Simulation summary

| Formula | Symmetry | System | Functional | Remark | Result | measured |
|---|---|---|---|---|---|---|
| CGeMn2 | #194 | double counting: fixed, bands: pbesol, kelvin: 600 | PBEsol+DMFT at 600 K with a fixed double counting | - | smaller of the magnetic-ion shares of the valence and conduction band edge states in DMFT, taken as 0 when no gap exists or a wide band sets it 0.00 % | - |
| CoIrTi4 | #123 | - | r2SCAN meta-GGA | - | average volume per atom 15.0 Å³ per atom | - |
| GeMnNi2O6 | #1 | - | r²SCAN+U | - | crystal density 5.45 g/cm³ | - |
| CdFe2Te4 | #121 | - | r2SCAN meta-GGA | - | crystal density 5.58 g/cm³; energy relative to the most stable decomposition products 95 meV/atom; cohesive energy Ec 2.93 eV/atom | - |
| YZr5O9Se2F | Pmm2 | - | r2SCAN meta-GGA | - | elastic shear modulus 53 GPa; modulus of elasticity 130 GPa | - |
| NSe4SrV3 | #10 | - | r2SCAN meta-GGA | - | average volume per atom 20.9 Å³ per atom | - |
| Li2O5Si2 | #37 | - | r2SCAN meta-GGA | - | heat of formation -2.83 eV/atom | formation enthalpy = -602.5 kcal/mol (298 K, crystalline, from the elements) |
| BaVSe4 | P-1 | - | r2SCAN meta-GGA | - | magnetic moment per atom 0.00 μ_B/atom | - |
| AlBeMn2 | #216 | - | r2SCAN meta-GGA | - | magnetic moment per atom 0.04 μ_B/atom | - |
| MnFe6In4GaO18 | Pnnm | - | r²SCAN+U+rVV10 | - | compression modulus 192 GPa | - |
| Zn2In2S5 | P3m1 | - | r²SCAN+rVV10 | - | computed smallest direct gap 0.34 eV | Zn2In2S5 (IIIa, R3m): band gap = 2.62 eV (300 K, direct, E perpendicular to c, reflection) |
| AlBe2N4P | #31 | - | r2SCAN meta-GGA | - | crystal density 3.27 g/cm³; energy relative to the most stable decomposition products -16 meV/atom; cohesive energy Ec 5.52 eV/atom | - |
| FI3N2O2Y2Zr2 | #12 | - | r²SCAN+rVV10 | - | compression modulus 43 GPa | - |
| BaCaF7La | #14 | no spin | r²SCAN+U | - | crystal density 4.97 g/cm³ | - |
| GeS2Se | #19 | - | r2SCAN meta-GGA | - | crystal density 3.41 g/cm³; energy relative to the most stable decomposition products 84 meV/atom; cohesive energy Ec 3.28 eV/atom | - |
| C2VW | #194 | no spin | r2SCAN meta-GGA | - | average volume per atom 9.6 Å³ per atom | - |
| rhombohedral Bi2Se3 | #166 | - | r²SCAN+D4 | without spin-orbit coupling | computed energy gap 0.69 eV | band gap = 0.2 eV (trigonal layered, optical measurement) |
| Mn7Nb3W3(0001) surface | #160 | - | r2SCAN meta-GGA | - | E_surf 2.65 J/m^2 | - |
| Be2Te3Zn | #5 | - | r²SCAN+rVV10 | - | crystal density 5.34 g/cm³; energy relative to the most stable decomposition products 9 meV/atom; cohesive energy Ec 3.30 eV/atom | - |
| NiPd6Sn | #225 | - | DFT (PBEsol) | - | heat of formation -0.23 eV/atom | - |
| InTiO3 | P21/c | - | r²SCAN+U | - | magnetic moment per atom 0.00 μ_B/atom | - |
| MnCu2 | Pmma | - | r2SCAN meta-GGA | - | magnetic moment per atom 0.00 μ_B/atom | - |
| F12K4SiTi | #164 | - | derived from DFT (r²SCAN) | - | energy gap Eg of the r²SCAN calculation used as input to G₀W₀ 5.32 eV | - |
| O5Ti2Zn2 | #164 | - | r²SCAN+U | - | magnetic moment per atom 0.00 μ_B/atom | - |